compound  symmetry  system  experiment  functional  remark  result
Dy12TiSi11O41  Cm  -  -  r²SCAN  -  volume 13.3 Å³/atom
NiRhAs  P4/nmm  -  density 10.09 g/cm³ (zaccariniite)  r²SCAN  -  density 10.01 g/cm³; energy above competing phases -40 meV/atom; cohesive energy 4.75 eV/atom; states at Fermi level 0.14 per eV per atom
NiRu3Pt3  Pnma  -  -  r²SCAN  -  formation energy -0.01 eV/atom
Fe2Co3 (107)  I4/mmm  -  -  r²SCAN  -  surface energy 2.81 J/m2
MgMoN2  P-6m2  elements: metals  -  r²SCAN  -  energy of the cheapest swap of two unlike atoms 4.89 eV
Rb2HfO2(O2)  C2/c  -  -  PBE0  -  calculated least direct gap 6.15 eV; density 5.38 g/cm³; energy above competing phases 24 meV/atom
Ti6O7  P43212  -  -  r²SCAN  -  volume 11.2 Å³/atom
RbB4CN3  Cmcm  neutral missing N atom  -  r²SCAN  -  change of the net moment by a vacancy 1 μB
DyNiTl  P-62m  interstitial H atom  -  r²SCAN  in a cell of 18 atoms  binding energy of one added H atom 0.85 eV; volume that one added H atom takes up 1.8 Å³
InS  C2/c  no spin  InS (Pnnm): volume 23.29 Å³/atom (diffraction)  r2SCAN+rVV10  -  volume 26.4 Å³/atom
Co6Pt18BP3  P4/mmm  -  -  r²SCAN  -  shear modulus 83 GPa; Young's modulus 222 GPa
inverse spinel MgAl2O4  P4122  -  -  HSE  -  calculated least direct gap 7.06 eV
ScHfO3F (100)  P21/c  -  -  r²SCAN  -  ionization potential 7.10 eV
Ti5Ge4  Pnma  (121) surface  -  r²SCAN  -  surface energy 1.82 J/m2
VSbO4 (011)  C2/c  -  -  r²SCAN  -  ionization potential 6.34 eV
cubic BaFeO3  Pm-3m  ion: H, by: interstitial, directions: 3  -  r2SCAN+U (on a learned potential's structures, which DFT didn't relax again where its forces were small, with any size correction from that potential's own relaxations)  -  migration barrier for interstitial H in all three directions 0.29 eV
BaO3  P-421m  -  -  r²SCAN  -  volume 14.6 Å³/atom
MnCoPt2  P2/m  -  -  r²SCAN  -  density 14.85 g/cm³; energy above competing phases 41 meV/atom; cohesive energy 5.26 eV/atom; states at Fermi level 0.41 per eV per atom
RuRh4Pd2Hg3Ga6  Pmmm  -  -  r²SCAN  -  magnetic moment 0.00 μB/atom
B3 BeTe  -  start: HSE06  band gap 2.8 eV (zinc blende, 300 K, indirect, optical reflection)  GW (G0W0@HSE06)  -  calculated band gap 3.31 eV
BeZnGe2As4  Pc  (100) surface  -  r²SCAN  -  surface energy 0.71 J/m2
Pr3NiTe  P21/m  -  -  r2SCAN+rVV10  4f moments left out  magnetic moment 0.00 μB/atom
Bi2NiO4  P42/mbc  -  -  r²SCAN  -  volume 15.7 Å³/atom
DyCo2B2  I4/mmm  -  -  r²SCAN  -  density 8.62 g/cm³; energy above competing phases -44 meV/atom; states at Fermi level 0.28 per eV per atom